crystal, symmetry, case, functional, volume [Å^3/atom], experiment
tetragonal O (oxygen), P42/mnm, -, PET-OMat-S+D3(BJ) (machine-learned potential), 19.5, -
Heusler TiFe2Ga, -, -0.75% biaxial strain in the (001) plane, GGA-PBEsol, 11.8, unstrained TiFe2Ga (Fm-3m): volume 12.54 Å³/atom (diffraction)